Within PET-OMat-S (machine-learned potential), LaCuCoGe₂ (space group I4̄m2, No. 119) is found to have a volume of 17.9 Å³ per atom.

Within MACE-MPA-0 (machine-learned potential), LaMnO3 (space group R-3c) is found to have a volume of 12.5 Å³ per atom. When LaMnO3 (R-3c) is measured, the volume is 11.60 Å³/atom (diffraction).

Within revPBE, Hf₂Au (space group I4/mmm, No. 139) is found to have a volume of 20.8 Å³ per atom. In the lab, it shows a volume of 20.19 Å³/atom (diffraction).

Within PET-OMat-S (machine-learned potential), Ta₂NbSi₆ (space group C222, No. 21) (+1% biaxial strain in the (001) plane) is found to have a volume of 15.0 Å³ per atom.

Within DFT-PBEsol, NiCu₂Al (space group F4̄3m, No. 216) is found to have a volume of 11.6 Å³ per atom.

ruthenium metal was studied in DFT-PBEsol, where its volume equals 13.3 Å³ per atom. In the lab, Ru (P63/mmc) shows a volume of 13.55 Å³/atom (diffraction).

indium(III) arsenide (space group P6₃/mmc, No. 194) (at 4 GPa) was studied in PET-OMat-S (machine-learned potential), where its volume equals 22.7 Å³ per atom. In experiments on InAs (F-43m) at ambient pressure, the volume is 27.79 Å³/atom (diffraction).

Within PET-OMat-S (machine-learned potential), SiGe₁₁ (space group P3m1, No. 156) (-0.75% uniaxial strain along [11-20]) is found to have a volume of 23.5 Å³ per atom.